At the MACE-MPA-0 (machine-learned potential) level, Zr7C3N4 (C2/m) (+0.8% biaxial strain in the (001) plane) shows an E_strained − E_unstrained of 2.701 meV per atom and an average in-plane stress (tensile positive) of 4.255 GPa.
At the DFT (r2SCAN) level, Mg2PbSSe2 (P-3m1) shows a hole eff. mass (directional harmonic avg.) of 0.388 m_0.
According to DFT (PBE), AlCoNiTi (Pmmm) (at the lattice parameters of CoPtNiAl) has a net magnetic moment μ of 0.00 μB per atom.
According to SevenNet-0 (machine-learned potential), CaO6SrTi2 (I4mm) has a volume of 12.3 Å³ per atom.
According to DFT-LDA, SnHfSi2O8 (P3m1) (remark: doubtful: it includes the strain energy of another functional's geometry) has a formation energy of -2.60 eV/atom.
According to HSE03, La2LuO6Y (Pm) has a calculated direct band gap of 5.391 eV.
At the DFT (PBEsol) level, As2P2Zn4Zr (P4/mmm) (-1% equibiaxial strain in (001)) shows a strain perpendicular to the (001) plane of 0.590 %.
At the PET-MAD-S 1.6+D3(BJ) (machine-learned potential) level, F4GeMoN2 (Amm2) (remark: without LO-TO splitting) shows an ω_max(Γ) of 1211 1/cm.
According to DFT (PBEsol), Ta2NbW2C5 (C2/m) has a mean density of states in a window of roughly ±0.2 eV centred on E_F of 0.393 states/eV per atom.
At the SevenNet-l3i5 (machine-learned potential) level, Ge4NiRu (R-3m) shows an elastic stiffness constant C44 of 4.89 GPa, a Poisson's ratio (Hill) of 0.472, a polycrystalline longitudinal elastic wave velocity v_l of 4.260 km/s, a transverse acoustic velocity v_T in polycrystalline form of 0.986 km/s and a θ_D^el of 132.5 K.
At the r2SCAN+rVV10 level, CdI2-type HfSe2 (+3% equibiaxial strain in (0001)) shows an E_strained − E_unstrained of 19.51 meV per atom and an average in-plane stress (tensile positive) of 4.000 GPa.
Experimentally, unstrained CSi (3C (zinc blende), F-43m) has a highest zone-centre phonon of 797.5 cm⁻¹ (292 K, FTIR reflectance). At the DFT (PBEsol) level, 4H-CSi (-3.6% equibiaxial strain in (0001)) (remark: without LO-TO splitting) shows an ω_max(Γ) of 947 1/cm.